When vanadium nitride (space group Fm-3m) is calculated with LDA, the elastic constant C44 is 142.8 GPa, the Poisson's ratio (Hill average) is 0.281, the longitudinal speed of sound in a polycrystal is 9.757 km/s, the transverse speed of sound in a polycrystal is 5.389 km/s and the elastic Debye temperature is 883.5 K. In the lab, it shows a Debye temperature of 527 K (NaCl type, 298 K, diffraction, X-ray Debye-Waller factors). In the lab, VN (Fm-3m) shows a Poisson's ratio of 0.256 (film, VRH average of measured elastic constants). In the lab, VN (cubic, Fm-3m) shows a C44 of 132 GPa (epitaxial single-crystal film on MgO(001), 2.6 um thick, SAW velocity directional variation).
We ran MACE-MPA-0 (machine-learned potential) on Al2PSb (space group P-4m2) and found that its elastic constant C44 is 44.76 GPa.
When TiHfCO (space group R3m) is calculated with SevenNet-l3i5 (machine-learned potential), the elastic constant C44 is 68.96 GPa, the Poisson's ratio (Hill average) is 0.307, the longitudinal speed of sound in a polycrystal is 5.607 km/s, the transverse speed of sound in a polycrystal is 2.957 km/s and the elastic Debye temperature is 435.7 K.
When alpha-cristobalite SiO2 (space group P41212) is calculated with GGA-PBE, the elastic constant C44 is 71.82 GPa, the longitudinal speed of sound in a polycrystal is 5.704 km/s, the transverse speed of sound in a polycrystal is 4.350 km/s and the elastic Debye temperature is 558.6 K. When SiO2 (P41212) is measured, the C44 is 67.2 GPa (single crystal, Brillouin scattering) and the Debye temperature is 475 K (α-cristobalite, calorimetric, low-temperature limit, approximate). When SiO2 (amorphous) is measured, the longitudinal speed of sound is 5968 m/s, or 5.968 km/s (293 K, fused silica) and the transverse speed of sound is 3.76 km/s.